Simulation summary

## Y2Zr2O7 [C2/m], (010) surface, 9.4 Å film
HSE results
EA: 1.67 eV

## CaTa$_2$Ru$_3$ [P4/mmm]
DFT-LDA results
theoretical electronic band gap: 0.00 eV

## Ru$_4$IrCo$_5$ [P3m1]
BEEF-vdW results
E$_f$: 0.08 eV/atom

## RuNiAl$_2$ [P4/mmm]
r2SCAN+rVV10 results
density of electronic states g(E) within roughly 0.4 eV on either side of the Fermi level: 0.246 states/eV per atom

## Zr$_6$PdBi$_2$ [P31m], $\mathrm{V_{Zr}}^{×}$ (13-fold site), 27-atom cell, chemical potentials of the pure elements
PET-OMAD-S (machine-learned potential) results
E$_{form}$: 2.26 eV

## La3ScZn4 [P4/mmm], (110) surface, 9.8 Å film
HSE03 results
density of electronic states g(E) within roughly 0.2 eV on either side of the Fermi level: 1.002 states/eV per atom

## Sb$_4$Se$_3$Te$_3$ [Cm], ultrathin sheet, 1-layer slab
r2SCAN+D3(BJ) results
E$_f$: -0.16 eV/atom

## LiBa$_2$ReN$_4$ [P2$_1$/m], $\mathrm{W_{Re}}$, with 12.5% tungsten
GGA-PBEsol results
cell spin magnetic moment: 1 Bohr magnetons
largest atomic spin magnetic moment: 0.320 Bohr magnetons

## InBr$_3$ [C2/m], ultrathin sheet, 2 layers thick
PBEsol+D3(BJ) results
IP: 7.28 eV

## Cd$_2$SnSiO$_6$ [R3], $\mathrm{V_{O}}^{×}$ (next to 1 Si), calculated in a cell of 40 atoms
GGA-PBEsol results
theoretical width of the largest electronic gap close to E$_F$: 1.313 eV
theoretical energy gap between occupied and unoccupied states: 1.313 eV

## B2 NiAl [Pm$\bar{3}$m], $\mathrm{Re_{Ni}}$, on 1 of 16 sublattice sites
r²SCAN results
energy of substitution: 1.33 eV

## RhCo$_3$N [Pm$\bar{3}$m], $\mathrm{C_{N}}$, on 1 of 8 sublattice sites
HISS results
remark: doubtful
cell spin magnetic moment: 57 Bohr magnetons

## L12 FePd$_3$, $\mathrm{In_{Pd}}$, on 1 of 24 sublattice sites
r²SCAN results
density of electronic states g(E) within roughly 0.4 eV on either side of the Fermi level: 0.737 states/eV per atom
spin polarization P close to the Fermi level: -54.47 %
cell spin magnetic moment: 34.61 Bohr magnetons
largest atomic spin magnetic moment: 3.605 Bohr magnetons

## (100)-oriented CaPt$_3$Si surface [I4mm], 6.0 Å thick film
SevenNet-l3i5 (machine-learned potential) results
surface energy σ: 1.33 J/m^2

## (110)-oriented BaSn$_2$O$_3$ surface [C2/c], 10.0 Å thick film
HSE results
theoretical minimum direct band gap: 1.880 eV

## PdSeO$_3$ [P2$_1$/m]
r2SCAN+rVV10 results
cell parameter a: 3.864 Å
b: 6.418 Å
lattice parameter c: 6.050 Å
theoretical density: 5.192 g cm⁻³
mean nearest-neighbour distance: 1.787 Å
conventional unit-cell parameter β: 95.69 deg
experiment: a = 3.888, b = 6.417, c = 6.105 Å (single crystal, 193 K, single-crystal X-ray diffraction, on the paper's own axes)

## PdAu2Al6 [Immm], (100) surface, 4.2 Å film
GGA-PBEsol results
work function Φ: 4.61 eV

## ScNi$_8$P$_2$ [C2/m]
r²SCAN results
density of electronic states g(E) within roughly 0.4 eV on either side of the Fermi level: 0.785 states/eV per atom

## Mg$_5$AgZn$_2$ [Fmmm], $\mathrm{Al_{Zn}}$, on 1 of 8 sublattice sites
r2SCAN+SOC results
density of electronic states g(E) within roughly 0.4 eV on either side of the Fermi level: 0.316 states/eV per atom

## NiNb2S4Se2 [C2/m], sheet, 1 layer
rVV10 results
work function Φ: 5.49 eV

## Zn$_3$Ta$_2$O$_8$ [C2/c], $\mathrm{Se_{Zn}}$ (site 1 of 2), on 1 of 6 sublattice sites
r²SCAN results
cell parameter a: 9.131 Å
b: 8.563 Å
lattice parameter c: 9.403 Å
⟨d$_{NN}$⟩ (dopant site, 4-fold coordination): 2.234 Å
relative change in mean atomic volume: 4.059 %

## (10$\bar{1}$0)-oriented MgZn2-type ScTc$_2$ surface, 4.5 Å thick film
DFT-LDA results
work function Φ: 3.43 eV

## TiIr2Ga [P4/mmm], Al substituting for Ga, 1 in 8
HSE results
density of electronic states g(E) within roughly 0.4 eV on either side of the Fermi level: 0.278 states/eV per atom

## Y$_4$GeSnSe$_2$ [I$\bar{4}$m2], $\mathrm{V_{Ge}}^{×}$, 32-atom cell, chemical potentials of the pure elements
BLYP results
remark: doubtful: it includes the strain energy of another functional's geometry
E$_{form}$: 2.60 eV

## Ca5Mg4Y [P4/mmm], (110) surface, 5.5 Å film
r²SCAN results
work function Φ: 2.81 eV

## Y$_2$Ni$_3$TlGe$_4$ [P$\bar{4}$m2]
GGA-PBEsol results
volume per atom: 17.0 Å³/atom

## InAl2Sb3 [C2]
HSE12 results
theoretical electronic band gap: 1.79 eV

## YCu2Zn3 [P6/mmm], Cd substituting for Cu, 1 in 12
r²SCAN results
energy of substitution: 0.53 eV

## Sc$_2$C [P$\bar{3}$m1], vanadium on the scandium site, on 1 of 18 sublattice sites
r²SCAN results
energy of substitution: 0.85 eV

## inverse Heusler Mn2FeAl [F-43m]
r²SCAN results
remark: doubtful
volume per atom: 13.4 Å³/atom

## quartz (SiO$_2$) [P3$_2$21], $\mathrm{Cd_{Si}}$, on 1 of 18 sublattice sites
vdW-DF-cx results
remark: doubtful: it includes the strain energy of another functional's geometry
energy of substitution: 10.85 eV

## 4H-ZnS, $\mathrm{Zr_{Zn}}$ (site 2 of 2), on 1 of 16 sublattice sites
r²SCAN results
cell parameter a: 3.838 Å
lattice parameter c: 12.58 Å
⟨d$_{NN}$⟩ (dopant site, 4-fold coordination): 2.512 Å
relative change in mean atomic volume: 2.456 %